Calculated properties

Formula, Space group, System, Method, Remark, Result, measured
Li4 O6 Ti1 V1, C2/c, -, PBE+U, -, V/N 9 Å³/atom, -
titanium dicarbide, P6/mmm, -, SCAN, -, V/N 8 Å³/atom, -
B4 Co2 Fe1 Ni1, Pm, -1% (010) biaxial strain, DFT (LDA), -, a-axis lattice constant 3.831 Å; b lattice parameter 3.059 Å; lattice constant c 5.006 Å; density ρ 7.804 g/cm3; mean nearest-neighbour distance 1.929 Å; smallest first-neighbour distance of cobalt 2.002 Å, -
O6 Sn1 Sr1 Ti1 Zr1, F-43m, -, SevenNet-l3i5 (machine-learned potential), -, formation enthalpy -2.7 eV atom⁻¹, -
Ge1 N8 Si2 Sn3, Pm, +1.5% (100) biaxial strain, DFT-r2SCAN, -, a-axis lattice constant 8.104 Å; b lattice parameter 3.222 Å; lattice constant c 8.468 Å; density ρ 5.156 g/cm3; mean nearest-neighbour distance 1.847 Å; smallest first-neighbour distance of germanium 1.833 Å, -
Ga1 In1 S1 Te1, Pmn21, uniaxial strain ∥ [100]: +1.5%, revPBE+D3(BJ), -, average electron effective mass 0.24 m_0, -
B6 Co9 Fe12 Ga2, Fm-3m, -, DFT-PBE, -, total magnetic moment per atom 1.1 μB per atom, -
Au1 Cu6 In1 S4, R-3, -0.5% (10-10) biaxial strain, PET-OMAD-S (machine-learned potential), "doubtful: the cells may differ in a second way, such as a distortion that only some of them made, so their differences needn't come from the stated change", E_strain -0.419 meV atom⁻¹; average in-plane stress (σ_xx + σ_yy)/2 (tensile > 0) -0.046 GPa, -
Mo3 Si4 Zr1, Pmm2, -, rSCAN, -, calculated bandgap 0.0 eV, -
Co1 Na5 O2 S1, P4/mmm, -, PBE0, -, total magnetic moment per atom 0.2 μB per atom, -
NaFeF3, Cmcm, -, PET-OMat-S (machine-learned potential), -, V/N 12 Å³/atom, "volume 11.95 Å³/atom (300 K, diffraction)"
delafossite AuAlO2, R-3m, initially C2/m, AM05, doubtful: it includes the strain energy of another functional's geometry, relative energy E_rel (reference: R-3m structure) -0.01 meV atom⁻¹, -
Ag1 Co1 Sn2, Pmn21, -, DFT-r2SCAN, -, electronic density of states near the Fermi level (within about 0.2 eV) 0.398 states/eV per atom, -
Al2 In5 N7, C2, -1.6% (001) biaxial strain, rev-vdW-DF2, -, average electron effective mass 0.09 m_0, -
Ag9InSnBi, P3m1, "+2% biaxial strain in the (0001) plane, other dimensions held", DFT-PBE, -, electronic density of states near the Fermi level (within about 0.4 eV) 0.341 states/eV per atom; E_strain 7.233 meV atom⁻¹; average in-plane stress (σ_xx + σ_yy)/2 (tensile > 0) 2.813 GPa, -
thortveitite (scandium pyrosilicate), -, "(001) biaxial strain, ε_∥ = +3%, ε_⊥ = 0", DFT (LDA), -, directionally averaged hole effective mass (harmonic mean) 2.031 m_0, -